DFT results

Hf3BaO6 (No. 123) was studied in PBEsol, where its volume equals 13.5 Å³ per atom.
Within PBE, 2H-SiC (-0.75% biaxial strain in the (0001) plane) is found to have a volume of 10.3 Å³ per atom. In experiments on unstrained SiC (P63mc), the volume is 10.34 Å³/atom (diffraction).
TiMo3Al2C2 (P3m1) was studied in LDA, where its volume equals 12.9 Å³ per atom.
Within CHGNet 0.3.0+D3(BJ) (machine-learned potential), NiMgKO6I (No. 149) (+2.4% biaxial strain in the (0001) plane) is found to have a volume of 15.6 Å³ per atom.
NbScSrBaO6 (No. 129) (-3.6% uniaxial strain along [110]) was studied in PBE, where its volume equals 13.8 Å³ per atom.
Within PBEsol, fluorite-type Ga2Au is found to have a volume of 18.8 Å³ per atom. When it is measured, the volume is 18.57 Å³/atom (diffraction).
Within PBEsol, Ga3N2P (P3m1) is found to have a volume of 14.0 Å³ per atom.
Within MACE-MPA-0 (machine-learned potential), Ni2Co3Si10 (No. 12) (+1% uniaxial strain along [010]) is found to have a volume of 13.1 Å³ per atom.
Within PBE+U, ZnGdCsTe3 (No. 11) is found to have a volume of 38.3 Å³ per atom. In experiments on ZnGdCsTe3 (Cmcm), the volume is 35.98 Å³/atom (153 K, diffraction).
NbSnSr2O6 (No. 123) was studied in rSCAN, where its volume equals 13.5 Å³ per atom.
Within PET-OMAD-S+D3(BJ) (machine-learned potential), demicheleite-(Br) (BiSBr) (Pnma) is found to have a volume of 24.9 Å³ per atom. In the lab, BiSBr (Pnma) shows a volume of 26.00 Å³/atom (diffraction).
Al2NP (No. 160) (+1% uniaxial strain along [11-20]) was studied in PBE+D3(BJ), where its volume equals 14.9 Å³ per atom.
β-tin-type InSb was studied in r2SCAN+D3(BJ), where its volume equals 27.0 Å³ per atom. Experiment gives InSb (F-43m) a volume of 33.85 Å³/atom (diffraction).
Within PBE+D3(BJ), AlAuO2 (No. 107) (at 8 GPa) is found to have a volume of 13.5 Å³ per atom.
W3Ti (No. 65) was studied in SevenNet-0 (machine-learned potential), where its volume equals 16.2 Å³ per atom.
hcp Ag (P63/mmc) was studied in SevenNet-l3i5 (machine-learned potential), where its volume equals 18.1 Å³ per atom. As measured, it has a volume of 17.81 Å³/atom (diffraction).